Calculated properties

At the r²SCAN level, AgOF (P-1, no. 2) shows a frequency-pressure slope of the highest phonon mode of -8.9 cm-1/GPa, a mode Grüneisen parameter of the highest-frequency phonon of -0.11 and a bulk modulus B of 18 GPa.

At the r2SCAN+rVV10 level, CsSmMnSe3 (Cmcm) shows a frequency-pressure slope of the highest phonon mode of 4.0 cm-1/GPa, a mode Grüneisen parameter of the highest-frequency phonon of 0.40, a minimum of −∂ln ωi/∂ln V over modes with ωi ≥ 50 cm-1 of 0.39 and a bulk modulus B of 25 GPa.

According to r2SCAN+U, pyrochlore Y2V2O7 has a frequency-pressure slope of the highest phonon mode of 5.0 cm-1/GPa, a mode Grüneisen parameter of the highest-frequency phonon of 1.41, a minimum of −∂ln ωi/∂ln V over modes with ωi ≥ 50 cm-1 of 0.13 and a bulk modulus B of 211 GPa.

According to r²SCAN, Cu2BeGeSe4 (I-42m, no. 121) has a frequency-pressure slope of the highest phonon mode of 11.6 cm-1/GPa, a mode Grüneisen parameter of the highest-frequency phonon of 1.68, a minimum of −∂ln ωi/∂ln V over modes with ωi ≥ 50 cm-1 of -0.8 and a bulk modulus B of 72 GPa.

According to r2SCAN+rVV10, bismuth copper oxide (BiCuO2) (P21/m, no. 11) has a frequency-pressure slope of the highest phonon mode of 5.7 cm-1/GPa, a mode Grüneisen parameter of the highest-frequency phonon of 0.46, a minimum of −∂ln ωi/∂ln V over modes with ωi ≥ 50 cm-1 of -0.68 and a bulk modulus B of 53 GPa.

According to r²SCAN, gadolinium bismuth oxide (Gd3BiO3) (C2/m, no. 12) has a frequency-pressure slope of the highest phonon mode of 6.1 cm-1/GPa, a mode Grüneisen parameter of the highest-frequency phonon of 1.15, a minimum of −∂ln ωi/∂ln V over modes with ωi ≥ 50 cm-1 of 0.31 and a bulk modulus B of 96 GPa.

At the r²SCAN level, BaZn(SeO3)2 (P21/c, no. 14) shows a frequency-pressure slope of the highest phonon mode of 7.3 cm-1/GPa, a mode Grüneisen parameter of the highest-frequency phonon of 0.25 and a bulk modulus B of 30 GPa.

At the r²SCAN level, gadolinium bismuth oxide (GdBiO3) (R-3, no. 148) shows a frequency-pressure slope of the highest phonon mode of 1.4 cm-1/GPa, a mode Grüneisen parameter of the highest-frequency phonon of 0.16, a minimum of −∂ln ωi/∂ln V over modes with ωi ≥ 50 cm-1 of 0.05 and a bulk modulus B of 66 GPa.

At the r²SCAN level, Sc4S3 (Cmmm) shows a frequency-pressure slope of the highest phonon mode of 6.9 cm-1/GPa, a mode Grüneisen parameter of the highest-frequency phonon of 1.69, a minimum of −∂ln ωi/∂ln V over modes with ωi ≥ 50 cm-1 of 0.6 and a bulk modulus B of 92 GPa.

At the r²SCAN level, zirconium monotelluride (ZrTe) (P-6m2, no. 187) shows a frequency-pressure slope of the highest phonon mode of 2.8 cm-1/GPa, a mode Grüneisen parameter of the highest-frequency phonon of 1.34, a minimum of −∂ln ωi/∂ln V over modes with ωi ≥ 50 cm-1 of 1.34 and a bulk modulus B of 97 GPa.

According to r²SCAN, titanium cobalt silicide (Ti6Co16Si7) (Fm-3m, no. 225) has a frequency-pressure slope of the highest phonon mode of 4.1 cm-1/GPa, a mode Grüneisen parameter of the highest-frequency phonon of 1.60 and a bulk modulus B of 196 GPa.

According to r²SCAN, orthorhombic nickel monogermanide has a frequency-pressure slope of the highest phonon mode of 3.0 cm-1/GPa, a mode Grüneisen parameter of the highest-frequency phonon of 1.60, a minimum of −∂ln ωi/∂ln V over modes with ωi ≥ 50 cm-1 of 0.9 and a bulk modulus B of 147 GPa.

According to r2SCAN+rVV10, rock salt europium monotelluride (Fm-3m, no. 225) has a frequency-pressure slope of the highest phonon mode of 6.4 cm-1/GPa, a mode Grüneisen parameter of the highest-frequency phonon of 2.10, a minimum of −∂ln ωi/∂ln V over modes with ωi ≥ 50 cm-1 of 2.1 and a bulk modulus B of 37 GPa. Experimentally, it has a bulk modulus of 40 GPa (298 K).

According to r²SCAN, BeCdSn2P4 (I-4) has a frequency-pressure slope of the highest phonon mode of 14.1 cm-1/GPa, a mode Grüneisen parameter of the highest-frequency phonon of 1.95, a minimum of −∂ln ωi/∂ln V over modes with ωi ≥ 50 cm-1 of -0.8 and a bulk modulus B of 72 GPa.

According to r²SCAN, monoclinic praseodymium aluminium borate has a frequency-pressure slope of the highest phonon mode of 5.2 cm-1/GPa, a mode Grüneisen parameter of the highest-frequency phonon of 0.69, a minimum of −∂ln ωi/∂ln V over modes with ωi ≥ 50 cm-1 of -6.3 and a bulk modulus B of 187 GPa.

At the r²SCAN level, D03 triiron silicide shows a frequency-pressure slope of the highest phonon mode of 3.1 cm-1/GPa, a mode Grüneisen parameter of the highest-frequency phonon of 1.65, a minimum of −∂ln ωi/∂ln V over modes with ωi ≥ 50 cm-1 of 1.65 and a bulk modulus B of 184 GPa.

At the r²SCAN level, copper niobium oxide (Cu3Nb2O8) (P-1, no. 2) shows a frequency-pressure slope of the highest phonon mode of 3.4 cm-1/GPa, a mode Grüneisen parameter of the highest-frequency phonon of 0.41, a minimum of −∂ln ωi/∂ln V over modes with ωi ≥ 50 cm-1 of -0.6 and a bulk modulus B of 98 GPa.

At the r²SCAN level, Ca6ZrO8 (Fm-3m) shows a frequency-pressure slope of the highest phonon mode of 2.7 cm-1/GPa, a mode Grüneisen parameter of the highest-frequency phonon of 0.48, a minimum of −∂ln ωi/∂ln V over modes with ωi ≥ 50 cm-1 of 0.48 and a bulk modulus B of 108 GPa.

According to r²SCAN, tantalum diboride (TaB2) (I41/amd, no. 141) has a frequency-pressure slope of the highest phonon mode of 3.9 cm-1/GPa, a mode Grüneisen parameter of the highest-frequency phonon of 1.59, a minimum of −∂ln ωi/∂ln V over modes with ωi ≥ 50 cm-1 of 1.22 and a bulk modulus B of 319 GPa. Measurements on TaB2 (AlB2-type hexagonal, P6/mmm) find a bulk modulus of 336.3 GPa (powder, equation of state from high-pressure X-ray diffraction).

According to r²SCAN, ordered Cd0.75Zn0.25O (P-43m, no. 215) has a frequency-pressure slope of the highest phonon mode of 6.5 cm-1/GPa, a mode Grüneisen parameter of the highest-frequency phonon of 1.50, a minimum of −∂ln ωi/∂ln V over modes with ωi ≥ 50 cm-1 of -2.7 and a bulk modulus B of 117 GPa.

According to r²SCAN, tin molybdenum oxide (SnMoO4) (I41md, no. 109) has a frequency-pressure slope of the highest phonon mode of 5.7 cm-1/GPa, a mode Grüneisen parameter of the highest-frequency phonon of 1.77, a minimum of −∂ln ωi/∂ln V over modes with ωi ≥ 50 cm-1 of -5.1 and a bulk modulus B of 227 GPa.

At the r²SCAN level, titanium cobalt phosphide (TiCoP) (Pnma, no. 62) shows a frequency-pressure slope of the highest phonon mode of 3.5 cm-1/GPa, a mode Grüneisen parameter of the highest-frequency phonon of 1.81, a minimum of −∂ln ωi/∂ln V over modes with ωi ≥ 50 cm-1 of 1.43 and a bulk modulus B of 225 GPa.

At the r²SCAN level, BaSr2GaO4F (I4/mcm, no. 140) shows a frequency-pressure slope of the highest phonon mode of 5.8 cm-1/GPa, a mode Grüneisen parameter of the highest-frequency phonon of 0.84, a minimum of −∂ln ωi/∂ln V over modes with ωi ≥ 50 cm-1 of 0.1 and a bulk modulus B of 96 GPa.

According to r²SCAN, intermetallic La3Ir (Pnma, no. 62) has a frequency-pressure slope of the highest phonon mode of 2.5 cm-1/GPa, a mode Grüneisen parameter of the highest-frequency phonon of 0.70, a minimum of −∂ln ωi/∂ln V over modes with ωi ≥ 50 cm-1 of -0.3 and a bulk modulus B of 37 GPa.